Computed values

## hcp Mg (P6_3/mmc), (10-10) plane strained biaxially by +1.5%
MEAM (force field) results
volume: 23.6 Å³ per atom
observed: unstrained Mg (P63/mmc): volume = 23.24 Å³/atom (diffraction)